DFT results

ScIr₂Hf [Fm3̄m, No. 225] by r2SCAN+SOC → density of states N(E) averaged over approximately EF ± 0.2 eV 0.758 states/eV per atom
CaCo2P2 [I4/mmm] by PBEsol+SOC → density of states N(E) averaged over approximately EF ± 0.2 eV 0.569 states/eV per atom, maximum atom-resolved spin moment 0.515 μ_B, largest absolute orbital contribution to an atom's magnetic moment 0.025 μ_B [experimental value: ordered moment = 0.32 μB (collapsed tetragonal, powder, for Co, neutron diffraction)]
WTlF₆ [R3̄, No. 148] by DFT-LDA → density of states N(E) averaged over approximately EF ± 0.2 eV 1.969 states/eV per atom
TbMnSb₂ [P4/nmm, No. 129] by DFT (PBEsol) → density of states N(E) averaged over approximately EF ± 0.2 eV 2.288 states/eV per atom, degree of spin polarisation around EF -63.78 %, maximum atom-resolved spin moment 5.800 μ_B
ScRhGe [P6̄2m, No. 189], under uniaxial strain of -0.8% in the [112̄0] direction by r2SCAN meta-GGA → density of states N(E) averaged over approximately EF ± 0.2 eV 0.350 states/eV per atom, E(ε) − E(0) 0.601 meV per atom, applied uniaxial stress (σ > 0 for tension) -1.615 GPa
Rb₂VBr₅ [I4mm, No. 107] by WC (remark: doubtful: the average over energy may be far from the value at the Fermi level itself, and can even change the other way) → density of states N(E) averaged over approximately EF ± 0.2 eV 0.827 states/eV per atom
Au₅Sn [R32, No. 155], +1.5% [0001]/[11̄00] shear strain by PBEsol+D3 → density of states N(E) averaged over approximately EF ± 0.2 eV 0.280 states/eV per atom
CuAgIrBr₆ [R3, No. 146] by optPBE-vdW → density of states N(E) averaged over approximately EF ± 0.2 eV 0.894 states/eV per atom
TiIr [P4/mmm, No. 123], under uniaxial strain of -0.8% in the [110] direction by AM05 → density of states N(E) averaged over approximately EF ± 0.2 eV 0.989 states/eV per atom, average Fermi velocity 4.247 10⁵ m/s
TiMoS₂Te₂ [P3m1, No. 156], using the ZrMoS₂Te₂ cell parameters by SCAN → density of states N(E) averaged over approximately EF ± 0.2 eV 0.407 states/eV per atom
VCo [P4/nmm] by HSE06 hybrid DFT (remark: doubtful) → density of states N(E) averaged over approximately EF ± 0.2 eV 0.461 states/eV per atom, degree of spin polarisation around EF -20.68 %, maximum atom-resolved spin moment 1.862 μ_B
Li3Mg [Fm-3m], on the lattice of Li3Tl by DFT-LDA → density of states N(E) averaged over approximately EF ± 0.2 eV 0.498 states/eV per atom, average Fermi velocity 7.430 10⁵ m/s
MgNb₃Ir₂NiIn₂ [Amm2, No. 38], using the MgZr₃Ir₂NiIn₂ cell parameters by rVV10 → density of states N(E) averaged over approximately EF ± 0.2 eV 0.739 states/eV per atom
Cu₆GaSb [Pmm2, No. 25] by AM05 → density of states N(E) averaged over approximately EF ± 0.2 eV 0.265 states/eV per atom, shear modulus (VRH average) 50.24 GPa, Young's modulus (Voigt–Reuss–Hill average) 134.2 GPa, Voigt-Reuss-Hill Poisson ratio ν_VRH 0.335, polycrystalline longitudinal sound velocity 4.737 km s⁻¹, isotropic aggregate VS 2.359 km s⁻¹
Cu₂IrAl₃ [P4/mmm, No. 123] by LDA (VWN) → density of states N(E) averaged over approximately EF ± 0.2 eV 0.325 states/eV per atom
ZrNi2P2 [I4/mmm] by LAK → density of states N(E) averaged over approximately EF ± 0.2 eV 0.330 states/eV per atom
TiTe2 [P63mc] by r2SCAN+rVV10 → density of states N(E) averaged over approximately EF ± 0.2 eV 0.431 states/eV per atom
MoTaS2Se2 [P-6m2], +1.6% biaxial strain in the (0001) plane by r2SCAN+D3(BJ) → density of states N(E) averaged over approximately EF ± 0.2 eV 0.457 states/eV per atom
CeYLi4In2 [P4/mmm] by DFT (PBEsol) (remark: doubtful) → density of states N(E) averaged over approximately EF ± 0.2 eV 1.318 states/eV per atom, maximum atom-resolved spin moment 0.831 μ_B
ZrSe₃ [P2₁/m, No. 11] by DFT-LDA → density of states N(E) averaged over approximately EF ± 0.2 eV 0.168 states/eV per atom
TiP-type HfAs, biaxial ε∥ = +3%, (0001) plane by mBEEF → density of states N(E) averaged over approximately EF ± 0.2 eV 0.333 states/eV per atom
BaSr₂FeO₅ [Immm, No. 71], treated as non-magnetic by r2SCAN meta-GGA → density of states N(E) averaged over approximately EF ± 0.2 eV 0.793 states/eV per atom, energy relative to the ferromagnetically initialized state 1154 meV per Fe atom
Pb4PtS2Se3 [R3m] by r2SCAN meta-GGA → density of states N(E) averaged over approximately EF ± 0.2 eV 0.359 states/eV per atom
Sc₂SiSe [R3̄m, No. 166] by SCAN → density of states N(E) averaged over approximately EF ± 0.2 eV 0.182 states/eV per atom, average Fermi velocity 5.553 10⁵ m/s